How well do first-principles methods describe TbNi2B2 (C2/c)?

Volume. Calculations give 12.04 Å³/atom with r2SCAN and 12.19 Å³/atom with PBE. Experiment gives 12.12 Å³/atom (diffraction).